Simulation summary

## Sc<sub>4</sub>Te<sub>3</sub>Se (space group Cmmm)
r2SCAN+rVV10 results
shear modulus of elasticity: 34 GPa
elastic modulus (E): 89 GPa

## SnPtTe (space group P2<sub>1</sub>3), (110) slab
r2SCAN results
E<sub>surf</sub>: 0.95 J m-2

## Co<sub>4</sub>LiO<sub>8</sub> (space group R-3m), (0001) slab
r2SCAN results
remark: may be polar
E<sub>surf</sub>: 0.35 J m-2

## TaLaNaKO<sub>5</sub> (space group P4/nmm)
HSE06 results
computed minimum vertical gap between the valence and conduction bands: 5.21 eV
computed E<sub>g</sub> (with SOC): 5.15 eV

## AlIr<sub>3</sub> (space group Imm2)
r2SCAN results
magnetic moment: 0.00 μB per atom

## Cu2ZnSiSe2S2 (space group C2)
r2SCAN results
K<sub>0</sub>: 78 GPa

## α-PbF<sub>2</sub> (space group Pnma)
r2SCAN results
self-trapped hole level depth: 2.66 eV
self-trapping energy E<sub>ST</sub> of a hole: 1.056 eV

## CrScGe<sub>2</sub> (space group Pbam)
r2SCAN+rVV10 results
cell volume per atom: 16.5 Å3/atom

## Ag<sub>2</sub>BaGeS<sub>4</sub> (space group I-42m)
HSE06 results
computed band gap: 1.70 eV
lab value: band gap 2.12 eV (tetragonal)

## SrMg2P2 (space group P-3m1)
r2SCANh results
computed minimum vertical gap between the valence and conduction bands: 3.11 eV
crystal density: 2.84 g/cm^3
energy above the lowest-energy combination of other phases: -127 meV atom⁻¹

## AuPd<sub>2</sub>Mg (space group I4/mmm), (116) slab
r2SCAN results
E<sub>surf</sub>: 1.41 J m-2

## SbSeI (space group Pnma), (001) slab
r2SCAN+rVV10 results
E<sub>surf</sub>: 0.27 J m-2

## Ag8Hg3MnGe4O16 (space group Imm2), (101) surface
r2SCAN results
E<sub>surf</sub>: 0.51 J m-2

## SnZnN<sub>2</sub> (space group P3m1)
r2SCAN results
hydrogenic donor binding energy: 2.6 meV
a<sub>B</sub>* of a hydrogen-like donor: 106.9 Å
total (electronic + ionic) dielectric constant ε<sub>0</sub> for screening of a point charge: 26.5

## CuAg<sub>2</sub>PSe<sub>4</sub> (space group I-42m)
r2SCAN+rVV10 results
heat of formation: -0.10 eV per atom

## YbAG (Al<sub>5</sub>Yb<sub>3</sub>O<sub>12</sub>)
HSE06+D3 results
cell volume per atom: 10.3 Å3/atom
lab value: volume 10.58 Å³/atom (293 K, diffraction)

## Th<sub>2</sub>Ge (space group I4/mcm), (111) slab
r2SCAN results
E<sub>surf</sub>: 1.37 J m-2

## ilmenite NiTiO3 (space group R-3), neutral O vacancy
r2SCAN results
change in net magnetic moment per vacancy: 0.00 Bohr magnetons

## Co4Ni5 (space group I4/mmm), (301) surface
r2SCAN results
adsorption energy of H<sub>2</sub>O calculated with the r²SCAN functional: -0.46 eV
adsorption energy of NH<sub>3</sub> calculated with the r²SCAN functional: -0.83 eV
E<sub>ads</sub>(H<sub>2</sub>O) − E<sub>ads</sub>(NH<sub>3</sub>) (r2SCAN): 0.372 eV

## α-GdB<sub>3</sub>O<sub>6</sub>, (001) slab
r2SCAN results
E<sub>surf</sub>: 0.52 J m-2

## yavapaiite-type BaTiP<sub>2</sub>O<sub>8</sub>
r2SCAN results
computed band gap: 3.14 eV
lab value: BaTiP2O8 (phase not stated): band gap 3.8 eV (298 K)

## Sc<sub>7</sub>As<sub>2</sub>Te<sub>2</sub> (space group Imm2)
r2SCAN results
heat of formation: -1.07 eV per atom

## Ta<sub>2</sub>TiSe<sub>4</sub> (space group C2/m)
PBEsol results
crystal density: 9.03 g/cm^3
energy above the lowest-energy combination of other phases: 49 meV atom⁻¹
total DOS at the Fermi energy: 0.47 per eV per atom

## Heusler GaTaCo<sub>2</sub>
r2SCAN+rVV10 results
site magnetic moment (max.): 1.15 Bohr magnetons
saturation magnetization: 0.46 T
unsigned degree of spin polarisation at E<sub>F</sub>: 100 %
min(E<sub>non</sub>-FM) − E<sub>FM</sub>: 132 meV per magnetic atom

## ZnBe3Te4 (space group P-43m)
r2SCAN results
heat of formation: -0.47 eV per atom

## Sc<sub>3</sub>Sb<sub>2</sub>S (space group P-3m1)
r2SCAN+rVV10 results
cell volume per atom: 22.4 Å3/atom

## tetragonal Cu4NdSi2 (space group No. 136)
r2SCAN, from the Fermi surface results
average plasma frequency ω<sub>p</sub>: 3.99 eV

## Rh2Cu3 (space group R-3m)
r2SCAN results
computed band gap: 0.00 eV

## Ir<sub>2</sub>Sc (space group P6<sub>3</sub>/mmc), no spin
r2SCAN results
cell volume per atom: 16.5 Å3/atom
lab value: Ir2Sc (Fd-3m): volume 16.53 Å³/atom (diffraction)

## La<sub>2</sub>SbTe<sub>3</sub> (space group P4/nmm)
HSE06 results
computed band gap: 0.00 eV

## AgCuPr<sub>2</sub> (space group P4/mmm)
r2SCAN results
crystal density: 7.51 g/cm^3
energy above the lowest-energy combination of other phases: 34 meV atom⁻¹
total DOS at the Fermi energy: 0.81 per eV per atom

## Sn<sub>3</sub>Li<sub>4</sub>O<sub>8</sub> (space group R-3m)
a fit to the RPA's screening (on r2SCAN's bands) results
reciprocal screening length: 1.37 Å⁻¹